According to r2SCAN meta-GGA, Nb2Co2GeSi (Pmc2_1, No. 26) (at 8 GPa) has a volume of 13 Å³/atom. According to DFT (PBEsol), Rb2Li4UO6 (P-3m1, No. 164) has a volume of 14 Å³/atom. According to DFT (PBEsol), Ni2Au2In3Sn (Pmm2, No. 25) has a volume of 18 Å³/atom. At the PET-OMat-S (machine-learned potential) level, Li2PbSnS2Se2 (P2, No. 3) (biaxial ε∥ = +0.75%, (001) plane) shows a volume of 25 Å³/atom. According to r2SCAN+D3(BJ), octafluoronaphthalene (C10F8) (at 1 GPa) has a volume of 11 Å³/atom. Measurements on C10F8 (P21/c) at ambient pressure find a volume of 11.76 Å³/atom (100 K, diffraction). According to r2SCAN+rVV10, FeBr4 (I-42m, No. 121) has a volume of 30 Å³/atom. At the r2SCAN meta-GGA level, In6NSb2PAs2 (Cm, No. 8) (biaxial ε∥ = -1.2%, (001) plane) shows a volume of 27 Å³/atom. According to DFT-LDA, Sc4TeSe5 (C2, No. 5) has a volume of 24 Å³/atom. At the r2SCAN meta-GGA level, MnFe3B4 (Pmm2, No. 25) shows a volume of 8 Å³/atom. According to r2SCAN meta-GGA, RhCu2Al4 (Cmmm, No. 65) (biaxial ε∥ = +2%, (001) plane) has a volume of 15 Å³/atom. According to r2SCAN+D3(BJ), CCl3F3Ge (C2/m, No. 12) (+1% uniaxial deformation along [100]) has a volume of 22 Å³/atom. According to HSE06 hybrid DFT, Cu4SiGeTe6 (Cm) has a volume of 27 Å³/atom.